First-principles data

Formula, Symmetry, Case, Theory, Remark, Result, measured
LiZn2AlO4, I-42m, -, r2SCAN0, -, calculated band gap Eg 5.38 eV, -
SnHg₃S₄, P-43m, ε_biax = +2% in the (001) plane, GW (G0W0 from r2SCAN), -, calculated Eg (direct) 1.588 eV, -
Pb₂CSn, Ama2, -, GAM, -, calculated band gap Eg 0.00 eV, -
Mn₆ZnSnN₂, P4/mmm, uniaxial [100] strain of +3%, PBEsol, -, magnetization M 0.63 μB per atom, -
KAgPtF₆, P312, -, r2SCAN, -, calculated band gap Eg 2.34 eV, -
Fe₃CoAl₄, P4/mmm, at a pressure of 4 GPa, PBEsol, -, magnetization M 0.22 μB per atom, -
CrGaB₂O₆, R-3, uniaxial [0001] strain of +2.25%, PBEsol, -, calculated band gap Eg 2.06 eV, -
Fe₁₀Si, C2/m, ferromagnetic configuration, PBEsol, -, magnetization M 1.83 μB per atom, -
CO₂, P4₂/mnm, P42/mnm starting geometry, LDA, -, cell volume per atom 12.3 Å^3/atom, "CO2 (Pa-3): volume = 14.82 Å³/atom (150 K, diffraction)"
MoPt₃Cu₂, P4/mmm, ε_biax = +0.5% in the (001) plane, r2SCAN-L, -, calculated band gap Eg 0.00 eV, -
InAl₆BN₈, P3m1, -, PBEsol, doubtful: the cell is unstable against strain in DFT, elastic stiffness coefficient c11 234.4 GPa; elastic stiffness coefficient c12 231.5 GPa; elastic stiffness coefficient c13 108.4 GPa; elastic stiffness coefficient c33 405.3 GPa; elastic stiffness coefficient c44 82.37 GPa, -
Li₈Sn, I4/mmm, -, PET-OMat-S (machine-learned potential), -, elastic stiffness coefficient c44 10.96 GPa; Poisson's ratio (Hill) 0.319; isotropic aggregate VP 4.184 km s⁻¹; aggregate shear-wave velocity VS 2.158 km s⁻¹; Debye temperature (elastic) 269.8 K, -
Ruddlesden-Popper Ba₂SnO₄, I4/mmm, [110]–[001] shear strain: +4.5%, PBEsol, -, strain energy Es 4.423 meV/atom; shearing stress 1.947 GPa, -
NaCl-type NpN, -, -, PET-OMat-S (machine-learned potential), -, VRH shear modulus G 63.41 GPa; Hill-averaged Young's modulus 164.6 GPa; elastic stiffness coefficient c11 268.4 GPa; elastic stiffness coefficient c12 68.84 GPa; elastic stiffness coefficient c44 46.43 GPa; Poisson's ratio (Hill) 0.297, -
PtAgCuAl, Pmmm, -, PET-MAD-S 1.6 (machine-learned potential), -, enthalpy of formation -0.38 eV atom⁻¹, -
SeO2, Pmc21, at 2 GPa, rev-vdW-DF2, -, calculated band gap Eg 3.50 eV, -
Ba2CdAs2, Ibam, on the lattice of Ba2MgAs2, HSE06, -, mean NN distance 2.977 Å; mean distance between the cadmium site and the 4 closest atoms 2.746 Å, -
ordered Ge₀.₅Sn₀.₂₅Si₀.₂₅O₂, Pmmm, uniaxial [001] strain of -2%, PBEsol, -, cell volume per atom 9.6 Å^3/atom, -
HfZrTaSe₆, P3m1, ε_biax = +0.5% in the (0001) plane, OFR2, -, calculated band gap Eg 0.00 eV, -
RbIn₃I₄, Cmmm, -, vdW-DF3-opt1, doubtful, average electron effective mass 0.28 m_e, -
LiRhCo₂C, P4/mmm, -, rSCAN, -, calculated band gap Eg 0.00 eV, -
FrK₂AgAu₂Sb₂, C2/m, -, r2SCAN, doubtful, hole effective mass (harmonic mean over directions) 0.422 m_e, -
Y₃Au, Cmcm, -, PBEsol, -, DOS within ~0.2 eV of EF 1.335 states/eV per atom, -
MgRuCo₂C, P4/mmm, ε_biax = -3% in the (001) plane, PBEsol, -, perpendicular strain ε⊥ along the (001) normal 1.244 %, -